Simulation summary

When Cd7BeS6Se2 [P3m1, no. 156] (-2% biaxial strain in the (11-20) plane) is calculated with DFT-PBEsol, the harmonic mean of the directional hole effective masses is 0.395 mₑ, the E_strain is 5.204 meV per atom and the average in-plane normal stress (+ tensile, − compressive) is -1.590 GPa.
We ran DFT (r2SCAN) on K2MnS2 [Ibam, no. 72] (+1.5% uniaxial strain along [100], other dimensions held) and found that its harmonic mean of the directional hole effective masses is 1.145 mₑ, its highest spin moment of any atom is 4.348 μ_B, its E_strain is 0.587 meV per atom and its σ (uniaxial, tension positive) is 0.533 GPa. In experiments on unstrained K2MnS2 (orthorhombic K2MnS2 type, Ibam), the ordered moment is 2.279 μB (single crystal, for Mn, 4 K, single-crystal neutron diffraction).